Computed values

zinc-blende BeO
functional: r²SCAN
ω_max(Γ) of the simulation cell: 925.7 cm^-1

Ni2B [I4/mcm], -1.2% uniaxial strain along [001]
functional: PBEsol
remark: without LO-TO splitting
highest-frequency Γ mode without LO–TO splitting: 500 cm^-1

TlSnI3 [R-3]
functional: rVV10
remark: doubtful
conduction-band effective mass: 0.53 m_e

tantalum zirconium molybdenum phosphide (TaZr2MoP4) [Pmm2]
functional: r²SCAN+D3(BJ)-ATM
atomic volume: 17 Å³/atom

ScCd2BiO6 [R3]
functional: r²SCAN
low-frequency dielectric constant: 18

Al3AsInN3 [R3m], -0.75% biaxial strain in the (0001) plane
functional: r²SCAN
remark: doubtful: the k-mesh, or the interpolation on it, may be too coarse; without LO-TO splitting
highest-frequency Γ mode without LO–TO splitting: 750 cm^-1

Ga2MgSeTe3 [P1]
functional: LDA
reciprocal of the direction-averaged inverse hole effective mass: 0.301 m_e

Ga4AlSb3As2 [Imm2]
functional: r²SCAN
ρ_calc: 5.158 g/cm3
average nearest-neighbor distance: 2.531 Å
unit cell dimension a: 4.220 Å
length of lattice vector b: 21.12 Å
c-axis length: 5.931 Å
⟨d⟩ from the Sb site to its 4 NNs: 2.640 Å

Ge2SiSn [R3m], +1.5% biaxial strain in the (0001) plane
functional: GAM
atomic volume: 27 Å³/atom

intermetallic LaHfRh2 [P4/mmm]
functional: SG4
density of states within about 0.2 eV of the Fermi energy: 0.810 states/eV per atom
mean Fermi velocity ⟨vF⟩: 3.287 10⁵ m/s
arithmetic mean of the Voigt and Reuss shear moduli: 34.34 GPa
polycrystalline Young's modulus (Hill): 94.84 GPa
C11: 179.9 GPa
C12: 102.9 GPa

K4Ca2Cd2BiSb3 [Fmm2]
functional: HISS
bulk elastic modulus: 22 GPa

BiS3SeTl2Y [Pm]
functional: LDA
computed energy gap: 0.6 eV

Hg4MgSTe4 [I-4m2], at 1.5 GPa
functional: HSE06
computed energy gap: 0.6 eV

gallium sulfide (GaS) [C2/m]
functional: HSE06+D3(BJ)
computed Eg (direct): 2.679 eV
experiment: GaS (P63/mmc): smallest direct gap 2.79 eV (powder, diffuse reflectance)

AlAs3In4P2 [R3m]
functional: HISS
computed Eg (direct): 1.398 eV

intermetallic Al2InGa [P4/mmm]
functional: PBEsol
formation enthalpy: 0.1 eV atom⁻¹

intermetallic PdIn [R-3m]
functional: HSE06
atomic volume: 18 Å³/atom

zirconium gallium silicide (Zr4Ga3Si5) [Cm]
functional: PBEsol
formation enthalpy: -0.7 eV atom⁻¹

BiMoN3 [Cmcm], -3% biaxial strain in the (001) plane
functional: r²SCAN
E_strained − E_unstrained: 20.69 meV atom⁻¹
mean in-plane stress σ∥ (positive = tensile): -8.370 GPa

AsGa3InN3 [Cm]
functional: GFN1-xTB (tight binding)
arithmetic mean of the Voigt and Reuss shear moduli: 35.43 GPa
polycrystalline Young's modulus (Hill): 92.67 GPa
Poisson's ratio νH in the Hill approximation: 0.308
Vickers hardness predicted by an empirical model: 5.350 GPa
vL (polycrystal): 4.699 km/s
aggregate shear-wave velocity VS: 2.477 km/s

GeSi4 [I-4m2]
functional: GFN1-xTB (tight binding)
remark: without LO-TO splitting
highest-frequency Γ mode without LO–TO splitting: 439 cm^-1

barium calcium fluoride (BaCaF4) [I41/amd], on the lattice of SrCaF4
functional: PBEsol
remark: without LO-TO splitting
highest-frequency Γ mode without LO–TO splitting: 416 cm^-1

intermetallic ScZrIr2 [Cmmm]
functional: rev-vdW-DF2
formation enthalpy: -0.9 eV atom⁻¹

Sb2Se2Te [R-3m], at 3 GPa
functional: HSE06+D3(BJ)
computed energy gap: 0.4 eV